Calculated properties

crystal  space group  case  observed  functional  remark  result
CsNbO3  R3m  -  -  HSE12  without LO-TO splitting  highest zone-center phonon 727 cm⁻¹
ZrPd  Cmcm  -  -  PBEsol  -  density of states within about 0.2 eV of the Fermi level 0.755 states/eV per atom; mean Fermi velocity 2.886 10⁵ m/s
Si11C  P3m1  -  -  optPBE-vdW  -  volume 18.9 Å³ per atom
CuCrSe2 (copper chromium diselenide)  R3m  -  volume 18.89 Å³/atom (diffraction)  LDA  -  volume 18.0 Å³ per atom
W2CaBaO8  I-4m2  -  -  PET-OMAD-S (machine-learned potential)  -  volume 17.2 Å³ per atom
normal spinel magnesium aluminum oxide  -  uniaxially strained by +2.4% along [111]  unstrained MgAl2O4 (Fd-3m): density 3.58 g/cm³ (293 K); unstrained MgAl2O4 (spinel, Fd-3m): a = 8.083 Å (powder, 294 K, quenched from 1273 K, X-ray diffraction)  r²SCAN  -  lattice constant a 8.126 Å; density 3.524 g/cm³; mean distance to the nearest neighbour 1.927 Å; shortest distance from Al to its first shell of neighbours 1.915 Å; longest distance from Al to its first shell of neighbours 1.933 Å; mean transverse strain -0.438 %
Al3Fe2Mn  P4/mmm  at 8 gigapascals  -  HLE17  -  density of states within about 0.2 eV of the Fermi level 0.919 states/eV per atom; spin polarisation near the Fermi level -60.35 %; largest spin moment on one atom 3.213 μB
ε-titanium monoxide  -  +3% biaxial strain parallel to (0001)  unstrained TiO (P-62m): a = 4.994, c = 2.877 Å (single crystal, X-ray diffraction); unstrained TiO (phase not stated): density 4.9 g/cm³  r²SCAN  -  lattice constant a 5.127 Å; lattice constant c 2.817 Å; density 4.962 g/cm³; mean distance to the nearest neighbour 2.041 Å; shortest distance from Ti to its first shell of neighbours 2.003 Å; longest distance from Ti to its first shell of neighbours 2.119 Å
In2SnTe3S2  P1  -  -  r²SCAN  doubtful  static dielectric constant 11.1
Pd3Mg2Sb  P-3m1  -  -  PET-OMAD-S (machine-learned potential)  -  shear modulus (Hill average) 34.81 GPa; Young's modulus (Hill average) 94.59 GPa; elastic constant C11 178.9 GPa; elastic constant C12 82.21 GPa; elastic constant C13 71.84 GPa; elastic constant C33 193.5 GPa
CsScGeBr6  P312  -  -  PBEsol  -  bulk modulus 14 GPa
SrSnS3  R-3c  -  -  r²SCAN  -  lowest optical phonon at the zone centre (negative if imaginary) -70.81 cm⁻¹
Sn3Se4  Pbam  -  -  PBEsol  -  bulk modulus 28 GPa
IrGe  P63/mmc  -  IrGe (Pnma): volume 15.37 Å³/atom (diffraction)  HSE06  -  volume 16.0 Å³ per atom
WTiMo2S8  P-6m2  -  -  r²SCAN+D3(BJ)  -  lowest optical phonon at the zone centre (negative if imaginary) 20.41 cm⁻¹
SnAl2Pt9  P-3m1  -  -  SCAN+rVV10  -  formation energy -0.70 eV per atom